DFT results

compound & space group & case & theory & remark & E$_f$ [eV per atom] & experimental value \\
\hline
orthorhombic C$_5$Hf$_2$NbTa$_2$ & Imm2, orthorhombic & - & LAK & - & -0.83 & - \\
cubic Ba$_2$O$_6$PbTi & Fm$\bar{3}$m, cubic & - & SevenNet-l3i5+D3(BJ) (machine-learned potential) & - & -2.49 & - \\
trigonal GeSi$_{11}$ & P3m1, trigonal & - & PBE & doubtful: it includes the strain energy of another functional's geometry & 0.02 & - \\
tetragonal silver indium telluride & P$\bar{4}$m2, tetragonal & - & PET-OMat-S (machine-learned potential) & - & -0.29 & AgInTe2 (I-42d): formation enthalpy = -115 kJ/mol (at 298 K, by electromotive force measurements) \\
In2PAs & P-4m2 & - & PBE+D3 & - & -0.23 & - \\
monoclinic Al$_{12}$AsBiP$_6$Sb$_4$ & Cm, monoclinic & - & PBEsol & - & -0.27 & - \\
EuBF4Cl & Pmn21 & - & PBE+U & - & -3.38 & - \\
rhombohedral GeSi$_9$ & R3m, rhombohedral & - & PBE & - & 0.01 & - \\
rock-salt lead selenide & - & rock-salt (B1) input geometry & LDA & - & -0.59 & formation enthalpy = -24.6 kcal/mol (298 K) \\
In2Ga2N3Sb & Amm2 & - & PET-OMAD-S (machine-learned potential) & - & 0.18 & - \\
cinnabar-type cadmium telluride & P3$_1$21, trigonal & - & r2SCAN & - & -0.47 & CdTe (F-43m): formation enthalpy = -92.5 kJ/mol (single crystal, 298 K) \\
hexagonal SSeW & P$\bar{6}$m2, hexagonal & - & PET-OMat-S (machine-learned potential) & doubtful: it includes the strain energy of another functional's geometry & -0.65 & - \\
rhombohedral Ge$_2$Pb$_3$Te$_5$ & R$\bar{3}$m, rhombohedral & - & PBEsol & - & -0.24 & - \\
HgFeAl4Se8 & F-43m & - & PBE & - & -0.65 & - \\
trigonal S$_3$TeVW & P3m1, trigonal & - & PBE+D3(BJ) & - & -0.71 & - \\
hexagonal niobium phosphide & P$\bar{6}$m2, hexagonal & - & r2SCAN & - & -1.11 & - \\
orthorhombic Ge$_3$Pb$_3$Sn$_4$ & Imm2, orthorhombic & - & PBEsol & - & 0.18 & - \\
monoclinic NSTa & P2$_1$/c, monoclinic & - & MACE-MPA-0 (machine-learned potential) & - & -0.89 & - \\
AgCuI2 & R-3m & - & r2SCAN & doubtful: it includes the strain energy of another functional's geometry & -0.21 & - \\
monoclinic AlN$_6$Sc$_2$Y$_3$ & P2/m, monoclinic & - & LDA & doubtful: it includes the strain energy of another functional's geometry & -1.93 & - \\
orthorhombic CoO$_6$Rh$_3$ & Amm2, orthorhombic & - & PBE+U & - & -1.20 & - \\
trigonal SSe$_7$Sn$_2$Zr$_2$ & P3m1, trigonal & - & PET-OMat-S (machine-learned potential) & doubtful: it includes the strain energy of another functional's geometry & -0.86 & - \\
cubic Pt$_3$Zn$_7$ & Im$\bar{3}$m, cubic & - & PBEsol & - & -0.22 & - \\
BaCaVO$_4$ & I4mm & - & PBEsol & doubtful: it includes the strain energy of another functional's geometry & -2.76 & - \\
rock-salt zirconium nitride & - & - & PW91 & - & -1.81 & formation enthalpy = -368.4 kJ/mol (298 K) \\
In3FeO6 & Pc & - & PBE+U & - & -1.88 & - \\
cubic InSn & Pm$\bar{3}$m, cubic & - & revPBE & - & 0.06 & - \\
hexagonal As$_2$Te$_3$Y$_4$ & P$\bar{6}$m2, hexagonal & - & PBE & - & -1.06 & - \\
trigonal Cd$_2$Hg$_2$S$_3$Se & P3m1, trigonal & - & r2SCAN & - & -0.48 & - \\
Hf$_3$S$_8$Sn & - & nanosheet & PBEsol & - & -1.26 & - \\
monoclinic BInNSb & Cm, monoclinic & - & r2SCAN & doubtful: it includes the strain energy of another functional's geometry & 0.16 & - \\
trigonal As$_3$Bi$_3$Se$_2$Te$_4$ & P3m1, trigonal & - & PBE+D3(BJ) & - & -0.09 & - \\